Benchmark for NaSr3IrO6 (R-3c)

Lattice constant a
- calculated, DFT (PBEsol): 9.558 Å
- measured: 9.636 Å (diffraction)
- measured: 9.641 Å (K4CdCl6-type, single crystal, 300 K, hexagonal setting, single-crystal XRD)

Volume
- calculated, MACE-MPA-0 (machine-learned potential): 14.52 Å³/atom
- calculated, r2SCAN meta-GGA: 14.05 Å³/atom
- calculated, DFT (PBEsol): 13.81 Å³/atom
- measured: 14.08 Å³/atom (diffraction)

Lattice constant c
- calculated, DFT (PBEsol): 11.52 Å
- measured: 11.551 Å (K4CdCl6-type, single crystal, 300 K, hexagonal setting, single-crystal XRD)